Simulation summary

HSE gives Cs3InO3 in P-1 an average volume per atom of 25.8 Å³ per atom.

r²SCAN+U predicts that LaMn3Ti4O12 in Im-3 has an average volume per atom of 10.9 Å³ per atom.

r²SCAN predicts that (NH4)2Cd4ClF9 in P21/m has an average volume per atom of 10.9 Å³ per atom.

r²SCAN gives Ba2LuSi2O2S4F3 in P4/mmm an average volume per atom of 22.7 Å³ per atom.

r²SCAN+rVV10 gives KCoGa5 in Cmcm an average volume per atom of 21.2 Å³ per atom.

r²SCAN+rVV10 gives Cs3Ga13As10 in R-3 an average volume per atom of 24.2 Å³ per atom.

r²SCAN0 gives Nd2O3 in Ia-3 an average volume per atom of 17.1 Å³ per atom. As measured, it has a volume of 16.97 Å³/atom (diffraction).

r²SCAN predicts that Sc2Hf3P6 in C2/m has an average volume per atom of 19.8 Å³ per atom.